Crystal, Space group, System, Theory, Remark, Result, measured
anatase (titanium dioxide), -, +2% uniaxial strain along [001], GW (G0W0 from PBE), -, calculated min. direct gap 4.061 eV, "unstrained TiO2 (anatase, I41/amd): smallest direct gap = 3.98 eV (experiment quoted from earlier work)"
gamma-silicon nitride, Fd-3m, -1.6% biaxial strain in the (110) plane, PBEsol, doubtful, hole effective mass (harmonic mean over directions) 0.692 m_e, -
GeSn5N8, F-43m, +1.5% uniaxial strain along [001], SCAN, -, atomic volume 12.7 Å^3/atom, -
W2Se3Te, P-3m1, P-3m1 order with 6% unlike pairs, PBE+D3(BJ), -, calculated energy gap 0.61 eV, -
magnesium niobate, P-42_1m, +0.75% uniaxial strain along [110], PBE, -, unit-cell edge length a 4.778 angstrom; unit-cell parameter c 9.349 angstrom; crystal density 4.764 g/cc; mean nearest-neighbour distance 1.937 angstrom; minimum first-shell distance around O 1.835 angstrom; longest O bond length in the first coordination shell 2.240 angstrom, "unstrained MgNb2O6 (columbite, Pbcn): density = 5.04 g/cm³"
NbTaK2O6, P4mm, +1% biaxial strain in the (001) plane, GW (G0W0 from PBE), -, calculated min. direct gap 3.412 eV, -
HfSTe, -, "ultrathin sheet, +1.2% biaxial strain in its plane", MACE-MPA-0 (machine-learned potential), -, "strain energy 2.297 meV atom⁻¹; average in-plane stress σ_2D (+ tensile, − compressive) 0.712 N/m", -
InCuNi, P3m1, -, SevenNet-0 (machine-learned potential), -, lowest zone-center optical phonon frequency (negative if imaginary) 54.58 1/cm, -
Pb2Cs2Cl3I3, Pmm2, -, PBEsol, doubtful: it includes the strain energy of another functional's geometry, formation energy -1.48 eV atom⁻¹, -
Co7Mn, P4/mmm, +1% biaxial strain in the (110) plane, MEAM (force field), -, "strain energy 2.350 meV atom⁻¹; average in-plane normal stress (+ tensile, − compressive) 3.326 GPa", -
half-Heusler BiNiLu, -, -1.5% biaxial strain in the (001) plane, PBEsol, -, "strain energy 7.024 meV atom⁻¹; average in-plane normal stress (+ tensile, − compressive) -3.416 GPa", -
TiCrCuTe4, Ima2, -, MACE-MPA-0 (machine-learned potential), doubtful, G_H 17.34 GPa; Young's modulus E in the Hill approximation 47.04 GPa; ν_H 0.357; longitudinal acoustic velocity (polycrystalline average) 3.567 km s⁻¹; transverse elastic wave velocity in the polycrystal 1.684 km s⁻¹; θ_D from elastic constants 190.1 K, -
AuCu3-type Tl3La, -, -, PET-OMat-S (machine-learned potential), -, formation energy -0.38 eV atom⁻¹, "formation enthalpy = -43.27 kcal/mol, or -0.4691 eV/atom (AuCu3 type, 298 K, DTA)"
AlIn4Sr5, P4/mmm, on the lattice of Sr5Cd4Al, PBE, -, density of states within about 0.2 eV of the Fermi energy 0.553 states/eV per atom, -
In2Ga2AsBi3, R3m, -, MACE-MPA-0+D3(BJ) (machine-learned potential), -, formation energy 0.03 eV atom⁻¹, -
MnTiBa2O6, P4/mmm, -, PBE, not the ground state; doubtful, density of states within about 0.2 eV of the Fermi energy 0.119 states/eV per atom; spin polarisation of the electronic states near the Fermi level 98.56 %, -
PbSrF4, R-3m, -2% biaxial strain in the (0001) plane, HSE06@PBE, -, calculated min. direct gap 6.311 eV, -
Ta3Hf2C5, C2/m, "-3% uniaxial strain along [010], other dimensions held", PET-MAD-S 1.6 (machine-learned potential), -, strain energy 21.27 meV atom⁻¹; tension-positive uniaxial stress -20.55 GPa, -
thallium monotelluride, I4/mcm, -1% biaxial strain in the (100) plane, r2SCAN, doubtful, density of states within about 0.4 eV of the Fermi energy 0.209 states/eV per atom, -
beta-Ni3Sb, Fm-3m, -, revPBE, -, atomic volume 13.3 Å^3/atom, Ni3Sb (Pmmn): volume = 13.02 Å³/atom (diffraction)
pyrite-type CdSe2, -, -, PBEsol, -, atomic volume 24.1 Å^3/atom, -
BiAgRbCsCl6, F-43m, -, TPSS, -, calculated energy gap 1.93 eV, -
HfGe2N4, Pm, -, HSE06@PBE, -, calculated min. direct gap 2.546 eV, -
CuBaF4, Cmc2_1, "+2% uniaxial strain along [100], other dimensions held", PBEsol, -, density of states within about 0.4 eV of the Fermi energy 0.321 states/eV per atom; strain energy 1.401 meV atom⁻¹, -
Cu2O3, Pn-3m, on the lattice of Ag2O3, LDA, -, magnetization M 0.00 μ_B/atom, -
WTi, Cmmm, -1% biaxial strain in the (001) plane, PBE, -, lowest zone-center optical phonon frequency (negative if imaginary) 148.1 1/cm, -
CdSr2TeO6, C2/m, on the lattice of Sr2MgTeO6, PBE, -, calculated energy gap 2.22 eV, "unstrained CdSr2TeO6 (P21/c): band gap = 3.8 eV (powder, diffuse reflectance)"
Al2B4N5P, Cm, -, r2SCAN, -, calculated energy gap 0.00 eV, -
MoTi4C2N3, R3m, -, PBEsol, -, density of states within about 0.2 eV of the Fermi energy 0.421 states/eV per atom, -
lanthanum scandate, P3m1, at 8 GPa, AM05, doubtful, hole effective mass (harmonic mean over directions) 2.157 m_e, -
ZnNiTe2, P-3m1, -, PBEsol, -, lowest zone-center optical phonon frequency (negative if imaginary) 86.71 1/cm, -
InCuAu2, P4/mmm, +2% biaxial strain in the (001) plane, PBE, -, atomic volume 17.7 Å^3/atom, -